First-principles data

When ZrMo2 (Fd-3m) is measured, the volume is 18.36 Å³/atom (diffraction). When ZrMo2 Laves phase is calculated with PET-OMat-S (machine-learned potential), the volume is 18.4 Å³/atom.
When Sc2O2S (scandium oxysulfide) (space group P6_3/mmc, No. 194) (+0.5% uniaxial strain along [1-100]) is calculated with rSCAN, the hole mass (harmonic mean over directions) is 0.927 m_e.
When ordered In0.25Ga0.75Te0.375Se0.625 (space group P3m1, No. 156) is calculated with r²SCAN+D3(BJ), the volume is 28.0 Å³/atom.
We ran GGA-PBE on LaPbAlNbO6 (space group P4/nmm, No. 129) and found that its volume is 12.5 Å³/atom.
When a 2D sheet of TiVTe4 is calculated with GGA-PBE, the density of states within about 0.2 eV of the Fermi level is 0.554 states/eV per atom, the spin polarisation near the Fermi level is 27.64 % and the largest spin moment on one atom is 1.217 μB.
We ran PET-OMat-S (machine-learned potential) on AuCuSb (space group P4/nmm, No. 129) and found that its lowest optical phonon at the zone centre (negative if imaginary) is 42.87 cm⁻¹.
We ran GGA-PBEsol on In3GaAl2N6 (space group P3m1, No. 156) (+2.4% biaxial strain in the (11-20) plane) (remark: doubtful: the gap is so narrow that the bands may be inverted) and found that its hole mass (harmonic mean over directions) is 0.196 m_e.
We ran GGA-PBEsol on CaPbF4 (space group R-3m) and found that its elastic constant C13 is 64.76 GPa, its elastic constant C33 is 122.7 GPa, its elastic constant C44 is 36.59 GPa, its Poisson's ratio (Hill average) is 0.343, its longitudinal speed of sound in a polycrystal is 4.499 km/s and its transverse speed of sound in a polycrystal is 2.201 km/s.
When NaAg2 (space group Fd-3m, No. 227) is calculated with GGA-PBE, the lowest optical phonon at the zone centre (negative if imaginary) is 58.52 cm⁻¹.
We ran GGA-PBE on AlBNP (space group P3m1) and found that its lattice constant a is 3.175 Å, its lattice constant c is 5.333 Å, its density is 2.953 g/cm³ and its mean distance to the nearest neighbour is 1.777 Å.
When GaP (F-43m) is measured, the band gap is 2.25 eV (p-type). We ran HSE06@PBE on zinc-blende gallium phosphide and found that its computed band gap is 2.25 eV.
When VPt2Si3 (space group Pmc2_1, No. 26) is calculated with LDA, the volume is 13.9 Å³/atom.
When TiWO5 (space group Pmn2_1, No. 31) (+1% biaxial strain in the (010) plane) is calculated with GGA-PBE, the volume is 13.6 Å³/atom.
We ran HSE03 on a 2D sheet of ZrSnS2Se2 (-1% uniaxial strain along a shortest lattice vector) (remark: doubtful) and found that its electron affinity is 6.20 eV.
When ordered Ge0.25Si0.75O2 (space group P-4, No. 81) (+1.5% biaxial strain in the (001) plane) is calculated with PW91, the energy relative to the unstrained cell is 0.829 meV/atom and the mean in-plane stress, positive in tension is 0.613 GPa.
When TaWSSe3 (space group P3m1, No. 156) (-3% uniaxial strain along [11-20]) is calculated with PBE+D3(BJ), the mean transverse strain is 0.554 %.